First-principles data

Calculations on monoclinic Ir5Se8 (C2/m) with r²SCAN+rVV10 yield an energy of formation of -0.3 eV/atom.

Calculations on a (100) slab of orthorhombic HoScGa (Pnma) with DFT (r2SCAN) yield a surface energy of 1.4 J/m2.

With r²SCAN+rVV10, we obtain for Sc2CO (R-3m) a bulk modulus of 177 GPa.

With Boltzmann equation in r²SCAN+U, with Al's mass set to 52, we obtain for rhombohedral AlCr(BO3)2 (R-3) (temperature: 300, mass of: Al, mass: 52.0) a mean width of the phonons, as a share of their frequency, at 300 K by the Boltzmann equation in r2SCAN+U, with one element's mass changed of 0.64 %, a share of the lattice thermal conductivity that is tunnelling between modes at 300 K by the Boltzmann equation in r2SCAN+U, with one element's mass changed of 0.85 %, a share of the heat-carrying phonons' scattering that is by four-phonon collisions at 300 K by the Boltzmann equation in r2SCAN+U, with one element's mass changed of 2.2 % and a free path beyond which half of the heat is carried at 300 K by the Boltzmann equation in r2SCAN+U, with one element's mass changed of 63.9 nm.

With r²SCAN+rVV10, we obtain for HfNbONS2 (P21) a density of 6.89 g/cm³, an energy above competing phases of 44 meV/atom and a cohesive energy of 6.51 eV/atom.

With hybrid DFT (HSE06), we obtain for monoclinic Li3Ba2NbN4 (Cc) a net moment of 0.0 μB/atom.

Calculations on a (100) slab of tetragonal ZnPtO2 (P-4m2) with DFT (r2SCAN) yield a surface energy of 1.3 J/m2.

With DFT (r2SCAN), we obtain for Li2CuAs (P63/mmc) a shear modulus of 42 GPa and a Young's modulus of 100 GPa.

Calculations on trigonal GaSbHBr (P3m1) with r²SCAN+rVV10 yield a volume of 27 Å³/atom.

With HSE06+D3, we obtain for trigonal HfSnSe4 (P-3m1) an energy of formation of -1.0 eV/atom.

With DFT (r2SCAN), we obtain for Tb4Ti3O12 (P-1) (remark: 4f moments left out) a net moment of 0.0 μB/atom.

Calculations on a (108) slab of orthorhombic In16O17 (Amm2) with DFT (r2SCAN) yield a surface energy of 0.6 J/m2.

With r²SCAN+rVV10, we obtain for a (100) slab of tetragonal CdIn2PbP4 (I-4) an ionization energy of 4.9 eV.

With G0W0 from r²SCAN (with r²SCAN's spin-orbit coupling added), we obtain for rhombohedral BiAuP2S6 (R3) a calculated least direct gap by G0W0 with spin-orbit coupling of 2.69 eV and a calculated excess of the least direct gap over the band gap by G0W0 with spin-orbit coupling of 0.26 eV.

Calculations on a (30-32) slab of hexagonal ZrCoIn (P-62m) with DFT (r2SCAN) yield a work function of 4.1 eV.

Calculations on orthorhombic distrontium iridium tetroxide (Cmce) with DFT (r2SCAN) yield a largest atomic moment of 0.35 μB, a magnetisation of 0.00 T and a lead of parallel spins over the best other order of -7 meV per magnetic atom. As measured, Sr2IrO4 (K2NiF4 type) has a saturation moment per atom of 0.02 μB (in a saturating field, weak ferromagnetism of canted antiferromagnet, isothermal magnetisation). As measured, Sr2IrO4 (single-layer Ruddlesden-Popper, tetragonal, I41/acd) has an ordered moment of 0.29 μB (for Ir, neutron powder diffraction).